Calculated properties

As measured, ZnTe (P63mc) has a band gap of 2.3 eV (nanostructure, micro-photoluminescence of single nanowires at room temperature). At the DFT-PBE level, wurtzite ZnTe in P6_3mc, hexagonal shows a calculated minimum direct band gap of 1.095 eV.

Measurements on PbCl2 (Pnma) find a band gap of 4.86 eV (orthorhombic, 5 K, from n=1 and n=2 excitons, assumed hydrogenic, exciton series). At the WC level, cotunnite (PbCl2) in Pnma shows a calculated minimum direct band gap of 3.775 eV.

Experiment gives ZrI2 (Pmn21) a band gap of 0.1 eV (β (WTe2 type), approximate, electrical). At the HSE06@PBE level, ZrI2 in Pmn21 shows a calculated minimum direct band gap of 0.705 eV.

At the GLLB-SC level, Ge5Si in Imm2 shows a calculated minimum direct band gap of 0.398 eV.

At the DFT-r2SCAN level, SnPb2Se2Te in Immm, orthorhombic (remark: doubtful: the gap is so narrow that the bands may be crossed or inverted) shows a calculated minimum direct band gap of 0.086 eV.

At the DFT-r2SCAN level, the (010) NaCuO2 surface in C2/m, monoclinic (4.2 Å slab) shows a calculated minimum direct band gap of 0.183 eV.

According to DFT-PBE, the (11-20) YCoO3 surface in R-3c, rhombohedral (10.6 Å slab) (remark: doubtful: the gap is so narrow that the bands may be crossed or inverted) has a calculated minimum direct band gap of 0.180 eV.

When bulk InSb (sphalerite, F-43m) is measured, the band gap is 0.18 eV (at Γ). According to DFT-PBE, the (110) surface of zinc-blende InSb in F-43m (9.2 Å film) has a calculated minimum direct band gap of 0.860 eV.

Measurements on GeBi2Te4 (R-3m) find a band gap of 0.18 eV. At the DFT-HSE06 level, GeBi2Te4 in R3m, rhombohedral (remark: doubtful: the step to a band edge, which was taken from another method's bands, may not hold here) shows a calculated minimum direct band gap of 0.476 eV.

At the DFT-PBEsol level, the (010) Rb2CaHfSe4 surface in C2/m, monoclinic (10.1 Å slab) shows a calculated minimum direct band gap of 0.301 eV.

At the HSE06@PBE level, the (11-20) GaBN2 surface in R3m, rhombohedral (8.6 Å slab) shows a calculated minimum direct band gap of 3.376 eV.

According to HSE06@PBE, the (010) SnSi2Ge3 surface in Imm2, orthorhombic (H-terminated 12.3 Å slab) has a calculated minimum direct band gap of 1.185 eV.

As measured, MgSiN2 (Pna21) has a smallest direct gap of 6.35 eV (film, optical transmittance). At the DFT-r2SCAN level, orthorhombic MgSiN2 shows a calculated minimum direct band gap of 5.168 eV.

Experiment gives bulk SiC (3C, F-43m) a smallest direct gap of 5.8 eV (X5v-X1c critical point transition, assigned with band calculation, reflectivity). According to HSE06@PBE, the (110) surface of 3C-SiC in F-43m (6.2 Å film, hydrogen-capped) has a calculated minimum direct band gap of 3.430 eV.

Experiment gives WS2 (P63/mmc) a smallest direct gap of 1.97 eV (roughly, as the A exciton's energy, at an unstated temperature, by spectroscopic ellipsometry, on exfoliated multilayer flakes). At the optB88-vdW level, a sheet of WS2 in P6_3/mmc, hexagonal (number of layers: 2) shows a calculated minimum direct band gap of 1.897 eV.

In the lab, Ga0.8In0.2As (alloy, F-43m) shows a band gap of 1.13 eV (film, 300 K, direct, epitaxial single crystal on (100) GaAs, n = 1e17 to 1e18 cm-3, electroreflectance). At the DFT-HSE06 level, the (100) surface of InGa4As5 in I-4 (9.1 Å film) shows a calculated minimum direct band gap of 1.451 eV.

At the DFT-PBE level, the (11-20) surface of InAl2As3 in P3m1 (6.2 Å film) shows a calculated minimum direct band gap of 0.611 eV.

Experimentally, bulk Si (Fd-3m) has a smallest direct gap of 3.4 eV (300 K). At the DFT-PBE level, the (001) surface of diamond cubic Si in Fd-3m (21.7 Å film, hydrogen-capped) shows a calculated minimum direct band gap of 0.853 eV.

According to DFT-PBEsol, the (010) YSc2In2N5 surface in Immm, orthorhombic (9.3 Å slab) has a calculated minimum direct band gap of 0.890 eV.

At the DFT (LDA) level, the (11-20) GeSi2 surface in P3m1, trigonal (H-terminated 7.8 Å slab) shows a calculated minimum direct band gap of 1.193 eV.

According to HSE06@PBE, the (11-20) surface of MgZnSSe in P3m1 (8.1 Å film) has a calculated minimum direct band gap of 3.558 eV.

According to DFT (LDA), MoSeTe in Pnma has a calculated minimum direct band gap of 1.002 eV.

At the DFT-HSE06 level, YbH2 in Pnma (remark: 4f levels left out) shows a calculated minimum direct band gap of 5.022 eV.

According to DFT-PBE, the (11-20) CaCuP surface in P6_3/mmc, hexagonal (6.1 Å slab) has a calculated minimum direct band gap of 0.495 eV.

At the PBE0@PBE level, CdZnTe2 in R3m shows a calculated minimum direct band gap of 2.031 eV.

According to DFT-PBE, the (100) TaVO5 surface in Pmn2_1, orthorhombic (3.8 Å slab) has a calculated minimum direct band gap of 2.235 eV.

Experiment gives bulk AlP (zincblende, F-43m) a smallest direct gap of 3.62 eV (298 K). According to SCAN, the (110) zinc blende AlP surface in F-43m, cubic (3.9 Å slab) has a calculated minimum direct band gap of 2.807 eV.

Measurements on SnSe0.25S0.75 (alloy, orthorhombic, Pnma) find a smallest direct gap of 1.2 eV (film, UV-Vis transmission). According to HSE06@PBE, a sheet of ordered SnSe0.25S0.75 in Pm, monoclinic (1 ML) has a calculated minimum direct band gap of 1.501 eV.

When KCl (Fm-3m) is measured, the optical gap is 7.8 eV (lowest absorption peak). According to PBE0@PBE, B2 KCl has a calculated minimum direct band gap of 7.344 eV.

At the HSEsol level, ordered K0.5Na0.5I in R-3m, rhombohedral shows a calculated minimum direct band gap of 4.726 eV.

Experiment gives bulk ZrO2 (monoclinic, P21/c) a smallest direct gap of 5.3 eV (electron energy loss spectroscopy). According to DFT (LDA), the (010) surface of monoclinic ZrO2 in P21/c (7.9 Å film) has a calculated minimum direct band gap of 2.448 eV.

When Mg0.5Zn0.5O (alloy, P63mc) is measured, the band gap is 4.5 eV (film). At the HSE06@PBE level, the (10-10) ordered Mg0.5Zn0.5O surface in R-3m, rhombohedral (5.3 Å slab) shows a calculated minimum direct band gap of 2.651 eV.